{"compound": "ordered Mg0.75Zn0.25O", "space_group": "Pm-3m", "system": "Ga atom occupying a Mg lattice site, 1-in-12 replacement", "method": "r2SCAN", "remark": "doubtful", "net magnetic moment of the simulation cell (spin only) [μ_B]": 0.406, "highest spin magnetic moment among all atomic sites [μ_B]": 0.079}
{"compound": "(0001)-oriented ReFe3 surface", "space_group": "P63/mmc", "system": "d_slab = 8.0 Å", "method": "PBEsol", "remark": "doubtful", "D(E) averaged from about 0.2 eV below to about 0.2 eV above EF [states/eV per atom]": 1.525}
{"compound": "K3BiS4", "space_group": "Cmc21", "method": "PBE+D3", "remark": "doubtful", "ΔEf [eV/atom]": -0.87}
{"compound": "2H-tungsten(IV) telluride", "system": "ultrathin sheet, 1L", "method": "rev-vdW-DF2", "energy of cleavage [J m-2]": 0.37}
{"compound": "CrTaTe4", "space_group": "Pmn21", "system": "sheet, 2 layers", "method": "LDA", "net magnetization [μ_B/atom]": 0.45}
{"compound": "MoP", "space_group": "P3m1", "system": "neutral Mo vacancy, 36-atom cell, P-rich", "method": "PBE", "formation energy E_f [eV]": 0.82}
{"compound": "Co4SiGe3", "space_group": "R3", "system": "Sb substituting for Si, 1 in 4", "method": "PBE", "lattice constant a [Å]": 6.551, "lattice parameter c [Å]": 8.003, "average bond length at the dopant site (13 nearest neighbors) [Å]": 2.732, "change in average atomic volume [%]": 2.795}
{"compound": "(11-20)-oriented CuPt-ordered In0.5Al0.5P surface", "system": "d_slab = 8.0 Å", "method": "PBE0@PBE", "calculated bandgap energy [eV]": 2.76, "measured": "In0.5Al0.5P (alloy, F-43m): smallest direct gap = 2.69 eV (film, 5 K)"}
{"compound": "(1 0 0)-oriented o-hafnium(IV) oxide surface", "space_group": "Pca21", "system": "d_slab = 7.9 Å", "method": "HSE06@PBE", "calculated smallest valence-to-conduction band gap at the same k-point [eV]": 5.900, "measured": "bulk HfO2 (monoclinic, P21/c): smallest direct gap = 5.61 eV (powder, 300 K, diffuse reflectance)"}
{"compound": "Ti3Ta3Al2C4", "space_group": "P3m1", "method": "PET-OMAD-S (machine-learned potential)", "ΔEf [eV/atom]": -0.75}
{"compound": "(10-11)-oriented Au2In3Sn surface", "space_group": "R-3m", "system": "d_slab = 8.0 Å", "method": "PBEsol", "work function [eV]": 4.16}
{"compound": "(1 1 0)-oriented burnt lime surface", "system": "d_slab = 3.4 Å", "method": "PBE+D3(BJ)", "ionization potential (IP) [eV]": 3.82}
{"compound": "(11-20)-oriented RbO3Br surface", "space_group": "R3m", "system": "d_slab = 6.1 Å", "method": "r2SCAN+D3(BJ)-ATM", "ionization potential (IP) [eV]": 6.91}
{"compound": "(0 1 0)-oriented TlTaS3 surface", "space_group": "Pnma", "system": "d_slab = 3.5 Å", "method": "LAK", "remark": "doubtful: it includes the strain energy of another functional's geometry", "surface energy [J m-2]": 0.19}
{"compound": "2H-WSSe", "space_group": "P63mc", "system": "sheet, 1 layer", "method": "HSE06@PBE", "calculated bandgap energy [eV]": 2.37, "measured": "WSSe (P3m1): optical gap = 1.89 eV (film, 1 layer, 4 K, reflectance contrast and photoluminescence)"}
{"compound": "(10-10)-oriented VMoC2 surface", "space_group": "R-3m", "system": "d_slab = 4.3 Å", "method": "PBEsol", "average nearest-neighbor distance [Å]": 1.951, "separation of the film's two opposite outermost atomic planes [Å]": 3.312, "smallest interatomic separation [Å]": 1.868}